{"formula": "2H-SiC", "sg": "P63mc", "experiment": "band gap = 3.2 eV (2H)", "xc": "HSEsol", "computed E_g [eV]": 3.1}
{"formula": "Rb₂TiTeO₆", "sg": "R3, #146", "xc": "HSE06", "computed E_g [eV]": 3.9}
{"formula": "WSiO5", "sg": "P4/n", "xc": "G0W0 with spin-orbit coupling", "computed E_g [eV]": 5.2}
{"formula": "Ag₂Al₂SeS₃", "sg": "C2, #5", "xc": "HSE06", "computed E_g [eV]": 2.9}
{"formula": "Hf-Sn compound Hf₅Sn₄", "sg": "P6₃/mcm, #193", "xc": "r2SCAN+rVV10", "computed E_g [eV]": 0.0}
{"formula": "nickel platinum silicide (NiPtSi₂)", "sg": "Pmc2₁, #26", "xc": "r2SCAN", "computed E_g [eV]": 0.0}
{"formula": "rhombohedral lanthanum aluminum oxide", "case": "start: r²SCAN", "experiment": "band gap = 5.6 eV (single crystal, optical measurement)", "xc": "GW (G₀W₀@r2SCAN)", "computed E_g [eV]": 6.0}
{"formula": "Hf-Ni-Au compound HfNiAu", "sg": "I4mm, #107", "xc": "r2SCAN", "computed E_g [eV]": 0.0}
{"formula": "Mg₇ZnGe₈As₁₂P₄", "sg": "P1, #1", "xc": "r2SCANh", "computed E_g [eV]": 1.8}
{"formula": "wurtzite-stannite copper zinc silicon selenide", "experiment": "band gap = 2.2 eV (wurtz-stannite, indirect, E parallel to c, extrapolated to 0 K)", "xc": "HSE06", "computed E_g [eV]": 1.7}
{"formula": "Mg-Ag-Al compound Mg₂Ag₅Al", "sg": "Pbam, #55", "xc": "LDA", "computed E_g [eV]": 0.0}
{"formula": "Li2BaSnTe4", "sg": "I-42m", "xc": "HSE06+D3", "computed E_g [eV]": 1.1}
{"formula": "GaAsTe", "sg": "Pnma, #62", "xc": "HSE06", "computed E_g [eV]": 0.8}
{"formula": "gold phosphide (AuP₂)", "sg": "P2₁/c, #14", "xc": "HSE06", "computed E_g [eV]": 0.5}
{"formula": "CdGeO3 ilmenite", "sg": "R-3", "xc": "HSE06", "computed E_g [eV]": 3.4}
{"formula": "Bi2TeO6", "sg": "Cmce", "xc": "HSE06", "computed E_g [eV]": 2.9}
{"formula": "Ra4In6O13", "sg": "Iba2", "xc": "HSE06", "computed E_g [eV]": 1.7}
{"formula": "zinc tantalum oxide (ZnTaO₃)", "sg": "P1̄, #2", "xc": "HSE06", "computed E_g [eV]": 2.7}
{"formula": "Al₂S₃ (aluminium sulphide)", "sg": "R3̄m, #166", "experiment": "Al2S3 (wurtzite): band gap = 4.1 eV (298 K)", "xc": "HSE06", "computed E_g [eV]": 1.9}
{"formula": "lithium strontium gallium nitride (LiSrGaN₂)", "sg": "C2/m, #12", "xc": "DD-r2SCANH with spin-orbit coupling", "computed E_g [eV]": 3.7}
{"formula": "magnesium scandium oxide (MgSc₂O₄)", "sg": "Fd3̄m, #227", "xc": "PBE0", "computed E_g [eV]": 6.5}
{"formula": "lithium calcium vanadium oxide (LiCa₇V₈O₁₆)", "sg": "C2/m, #12", "xc": "HSE06", "computed E_g [eV]": 1.7}
{"formula": "calcium magnesium oxide (Ca₅MgO₆)", "sg": "C2/m, #12", "xc": "HSE06", "computed E_g [eV]": 5.6}
{"formula": "cadmium scandium selenide (CdSc₂Se₄)", "sg": "Fd3̄m, #227", "xc": "HSE06", "computed E_g [eV]": 1.4}
{"formula": "MgSnAsP", "sg": "I2₁2₁2₁, #24", "xc": "DD-r2SCANH with spin-orbit coupling", "computed E_g [eV]": 2.0}
{"formula": "LiCa2FeN2", "sg": "P42/mnm", "xc": "HSE06", "computed E_g [eV]": 1.8}
{"formula": "Cd₂GeTe₄", "sg": "I4̄, #82", "xc": "HSE06", "computed E_g [eV]": 1.3}
{"formula": "samarium gallium sulfide (Sm₃GaS₆)", "sg": "Cmc2₁, #36", "xc": "HSE06", "remark": "4f levels left out", "computed E_g [eV]": 3.0}
{"formula": "NbTe₂ (niobium(IV) telluride)", "sg": "P2₁/m, #11", "case": "spin polarization neglected", "experiment": "NbTe2 (phase not stated): band gap = 0 eV (metallic, no gap)", "xc": "r2SCAN+rVV10", "computed E_g [eV]": 0.0}
{"formula": "Ag₂CdGeS₄", "sg": "I4̄, #82", "experiment": "Ag2CdGeS4 (Pna21): optical gap = 2.32 eV (at an unstated temperature, by diffuse reflectance spectroscopy)", "xc": "HSE06", "computed E_g [eV]": 1.9}
{"formula": "Gd2TiO5", "sg": "Pnma", "xc": "HSE06", "computed E_g [eV]": 5.2}
{"formula": "Al₂Te₃ (aluminium telluride)", "sg": "R3̄m, #166", "experiment": "Al2Te3 (hexagonal, P63mc): band gap = 2.3 eV", "xc": "HSE06", "computed E_g [eV]": 0.0}